DFT results

Task: estimate the PET-MAD-S 1.6 (machine-learned potential) result for NbSi₆W₂ (space group C2/m, #12) (remark: without LO-TO splitting).
Answer: maximum zone-center phonon frequency (no LO-TO splitting) 420 cm⁻¹

Q: What does PET-OMAD-S (machine-learned potential) give for Ge₆NbTa₂ (space group C222, #21) (remark: without LO-TO splitting)?
A: The maximum zone-center phonon frequency (no LO-TO splitting) is 255 cm⁻¹.

Task: estimate the EAM (force field) result for AlCoCuTi (space group Pmm2, #25) (remark: doubtful: it relaxed to a cell whose proportions differ from the given one's by over 8%; without LO-TO splitting).
Answer: maximum zone-center phonon frequency (no LO-TO splitting) 305 cm⁻¹

Task: estimate the BLYP+D3(BJ) result for BeSnAs2 (space group R3m) (remark: doubtful; without LO-TO splitting).
Answer: maximum zone-center phonon frequency (no LO-TO splitting) 761 cm⁻¹

Q: What does PET-MAD-S 1.6 (machine-learned potential) give for HfTiCSi (space group Pmc21) (remark: without LO-TO splitting)?
A: The maximum zone-center phonon frequency (no LO-TO splitting) is 491 cm⁻¹.

Q: What does MACE-MPA-0 (machine-learned potential) give for CoFe₂Ni (space group P4/mmm, #123) (remark: without LO-TO splitting)?
A: The maximum zone-center phonon frequency (no LO-TO splitting) is 248 cm⁻¹.

Task: estimate the SevenNet-0+D3(BJ) (machine-learned potential) result for BiGa₂SbTe₆ (space group Pm, #6) (remark: without LO-TO splitting).
Answer: maximum zone-center phonon frequency (no LO-TO splitting) 193 cm⁻¹

Task: estimate the GGA-PBEsol result for GaIn₂SeTe₂ (space group P3m1, #156) (remark: without LO-TO splitting).
Answer: maximum zone-center phonon frequency (no LO-TO splitting) 128 cm⁻¹

Task: estimate the MACE-MPA-0 (machine-learned potential) result for Ga3PAsSb (space group P3m1) (remark: without LO-TO splitting).
Answer: maximum zone-center phonon frequency (no LO-TO splitting) 341 cm⁻¹

Q: What does PET-OMat-S (machine-learned potential) give for Ni2AlSb (space group Pmm2) (remark: without LO-TO splitting)?
A: The maximum zone-center phonon frequency (no LO-TO splitting) is 312 cm⁻¹.

Q: What does MACE-MPA-0 (machine-learned potential) give for NbO₄Ti (space group P2₁/c, #14) (remark: without LO-TO splitting)?
A: The maximum zone-center phonon frequency (no LO-TO splitting) is 575 cm⁻¹.

Task: estimate the PBE+D3(BJ) result for MoSeTe (space group R3m) (remark: without LO-TO splitting).
Answer: maximum zone-center phonon frequency (no LO-TO splitting) 320 cm⁻¹

Task: estimate the PET-OMat-S (machine-learned potential) result for AlNiRuTa (space group P4mm, #99) (remark: without LO-TO splitting).
Answer: maximum zone-center phonon frequency (no LO-TO splitting) 325 cm⁻¹

Task: estimate the PET-MAD-S 1.6 (machine-learned potential) result for Zr3TiN2 (space group Amm2) (remark: without LO-TO splitting).
Answer: maximum zone-center phonon frequency (no LO-TO splitting) 543 cm⁻¹

Q: What does GGA-PBE give for PtSi₂Ti (space group Pmc2₁, #26) (remark: without LO-TO splitting)?
A: The maximum zone-center phonon frequency (no LO-TO splitting) is 445 cm⁻¹.

Q: What does vdW-DF2 give for AlAuCu₂ (space group Pmmm, #47) (remark: doubtful: it relaxed to a cell whose proportions differ from the given one's by over 8%; without LO-TO splitting)?
A: The maximum zone-center phonon frequency (no LO-TO splitting) is 247 cm⁻¹.

Q: What does GGA-PBEsol give for GeSeSn₂Te₂ (space group P3m1, #156) (remark: without LO-TO splitting)?
A: The maximum zone-center phonon frequency (no LO-TO splitting) is 157 cm⁻¹.

Q: What does GGA-PBEsol give for CoPt (space group Pmma, #51) (remark: without LO-TO splitting)?
A: The maximum zone-center phonon frequency (no LO-TO splitting) is 242 cm⁻¹.

Task: estimate the GGA-PBEsol result for PtPdTe4 (space group P21/c) (remark: without LO-TO splitting).
Answer: maximum zone-center phonon frequency (no LO-TO splitting) 162 cm⁻¹

Q: What does DFT-LDA give for NaBiCl4 (space group C2/m) (remark: without LO-TO splitting)?
A: The maximum zone-center phonon frequency (no LO-TO splitting) is 249 cm⁻¹.

Q: What does PET-OMat-S (machine-learned potential) give for FeGeMn₂ (space group Ama2, #40) (remark: without LO-TO splitting)?
A: The maximum zone-center phonon frequency (no LO-TO splitting) is 300 cm⁻¹.

Q: What does PET-OMAD-S (machine-learned potential) give for Ta3Ge4Si2 (space group C222) (remark: without LO-TO splitting)?
A: The maximum zone-center phonon frequency (no LO-TO splitting) is 370 cm⁻¹.

Task: estimate the PET-MAD-S 1.6 (machine-learned potential) result for AuCuSn₂ (space group P3̄m1, #164) (remark: without LO-TO splitting).
Answer: maximum zone-center phonon frequency (no LO-TO splitting) 204 cm⁻¹

Q: What does GGA-PBEsol give for Ge₅STe₄ (space group Cm, #8) (remark: without LO-TO splitting)?
A: The maximum zone-center phonon frequency (no LO-TO splitting) is 231 cm⁻¹.

Q: What does SevenNet-l3i5 (machine-learned potential) give for Ni2GeSi (space group Pmn21) (remark: without LO-TO splitting)?
A: The maximum zone-center phonon frequency (no LO-TO splitting) is 350 cm⁻¹.

Q: What does PET-OMat-S (machine-learned potential) give for In₄Ni (space group Ccce, #68) (remark: without LO-TO splitting)?
A: The maximum zone-center phonon frequency (no LO-TO splitting) is 180 cm⁻¹.

Task: estimate the PET-OMAD-S+D3(BJ) (machine-learned potential) result for Bi₄S₃Te₃ (space group C2/m, #12) (remark: without LO-TO splitting).
Answer: maximum zone-center phonon frequency (no LO-TO splitting) 238 cm⁻¹

Q: What does r2SCAN meta-GGA give for ZnTiO3 (space group Pna21) (remark: without LO-TO splitting)?
A: The maximum zone-center phonon frequency (no LO-TO splitting) is 777 cm⁻¹.

Q: What does PET-OMAD-S (machine-learned potential) give for As₅Ga₂In₃ (space group Cm, #8) (remark: without LO-TO splitting)?
A: The maximum zone-center phonon frequency (no LO-TO splitting) is 244 cm⁻¹.
Measurements on In0.6Ga0.4As (alloy, F-43m) find a highest zone-centre phonon of 255 cm⁻¹ (far-infrared reflectivity).

Q: What does GGA-PBE give for Pb₅S₄Se (space group C2/m, #12) (remark: without LO-TO splitting)?
A: The maximum zone-center phonon frequency (no LO-TO splitting) is 208 cm⁻¹.

Task: estimate the GGA-PBE result for Pb₃SSeTe (space group P3m1, #156) (remark: without LO-TO splitting).
Answer: maximum zone-center phonon frequency (no LO-TO splitting) 181 cm⁻¹

Task: estimate the PET-OMat-S (machine-learned potential) result for Al₉Nb₂Ti (space group C2/m, #12) (remark: without LO-TO splitting).
Answer: maximum zone-center phonon frequency (no LO-TO splitting) 375 cm⁻¹